We ran SevenNet-0 (machine-learned potential) on V5Au (space group Cmmm) and found that its atomic volume is 14.3 A^3/atom. We ran PET-MAD-S 1.6+D3(BJ) (machine-learned potential) on chalcopyrite-type ZnSiP2 and found that its atomic volume is 18.6 A^3/atom. We ran LAK on GaAl3N3P (space group Amm2) (at 15 GPa) and found that its atomic volume is 11.9 A^3/atom. We ran DFT (LDA) on BaY3Pd (space group Pm-3m) and found that its atomic volume is 32.7 A^3/atom. When TaNi5 (space group Cmmm) is calculated with DFT-HSE06, the atomic volume is 11.5 A^3/atom. When unstrained Ba2Tl2O5 (Pnma) is measured, the volume is 18.17 Å³/atom (diffraction). When Ba2Tl2O5 (space group Ima2) (+2.4% biaxial strain in the (001) plane) is calculated with DFT-HSE06, the atomic volume is 18.5 A^3/atom. When ScPdCuSn (space group F-43m) is calculated with HSE12s, the atomic volume is 17.0 A^3/atom. We ran DFT-PBEsol on Li4AuBr5 (space group R3m) and found that its atomic volume is 25.4 A^3/atom. We ran r2SCAN+D4 on AuPS2 (space group Cm) and found that its atomic volume is 21.8 A^3/atom. When Hf2Zr2As (space group P-3m1) is calculated with SevenNet-l3i5 (machine-learned potential), the atomic volume is 22.9 A^3/atom. As measured, CaCuIn2 (Cmcm) has a volume of 22.09 Å³/atom (diffraction). We ran DFT-PBEsol on CaCuIn2 (space group Cmcm) and found that its atomic volume is 21.5 A^3/atom. When TiRu2Ge (space group Fm-3m) is calculated with DFT-PBEsol, the atomic volume is 13.6 A^3/atom. We ran DFT-PBEsol on Zn2GeTe4 (space group I-42m) (-1.5% uniaxial strain along [100]) and found that its atomic volume is 29.5 A^3/atom. We ran DFT-r2SCAN on MoNbAl2 (space group P4/mmm) and found that its atomic volume is 15.9 A^3/atom. We ran SG4 on IrPtSn4 (space group P4/mmm) (-0.8% biaxial strain in the (001) plane) and found that its atomic volume is 21.5 A^3/atom. We ran DFT-r2SCAN on SiSn (space group P63mc) (-1.5% biaxial strain in the (0001) plane) and found that its atomic volume is 26.6 A^3/atom. When AgCuZnSiSe4 (space group I-4) (+0.5% biaxial strain in the (100) plane) is calculated with DFT-PBEsol, the atomic volume is 22.2 A^3/atom. We ran PET-OMAD-S (machine-learned potential) on HfTa2VC2 (space group Pm) and found that its atomic volume is 13.4 A^3/atom. When Fe2Co (space group I4/mmm) (at 16 GPa) is calculated with MEAM (force field), the atomic volume is 10.9 A^3/atom. In the lab, unstrained AlN (P63mc) shows a volume of 10.43 Å³/atom (diffraction). When 3C-AlN (+3% biaxial strain in the (001) plane) is calculated with DFT-r2SCAN, the atomic volume is 10.7 A^3/atom. When CdHg4Te5 (space group I-4) is calculated with DFT-r2SCAN, the atomic volume is 35.5 A^3/atom. Experiment gives PdSn2 (I41/acd) a volume of 21.37 Å³/atom (diffraction). When PdSn2 (space group Fm-3m) is calculated with PET-OMAD-S (machine-learned potential), the atomic volume is 22.3 A^3/atom. When TiRu3 (space group Pm-3m) is calculated with TM, the atomic volume is 14.0 A^3/atom. When ZrS3 (space group P21/m) is calculated with r2SCAN+D3(BJ), the atomic volume is 20.8 A^3/atom. We ran DFT-HSE06 on ScAlN2 (space group P4mm) and found that its atomic volume is 9.9 A^3/atom. When CuBiZrS4 (space group Imma) is calculated with DFT-PBEsol, the atomic volume is 21.6 A^3/atom. We ran PET-MAD-S 1.6 (machine-learned potential) on InAl4N5 (space group Imm2) (-3% biaxial strain in the (001) plane) and found that its atomic volume is 11.0 A^3/atom. As measured, Cs2TiF6 (P-3m1) has a volume of 18.59 Å³/atom (295 K, diffraction). When Cs2TiF6 (space group P-3m1) is calculated with revPBE0+SOC, the atomic volume is 21.1 A^3/atom. When Mo2Ru (space group I4/mmm) is calculated with DFT (LDA), the atomic volume is 14.5 A^3/atom. When YAgSn2S4 (space group P2/m) (+1% uniaxial strain along [001]) is calculated with PET-OMat-S (machine-learned potential), the atomic volume is 23.4 A^3/atom. We ran HSE12s on TaWRu4 (space group Cmmm) and found that its atomic volume is 14.9 A^3/atom. We ran DFT (LDA) on Rb2TlI3 (space group Immm) (+0.75% biaxial strain in the (001) plane) and found that its atomic volume is 42.9 A^3/atom.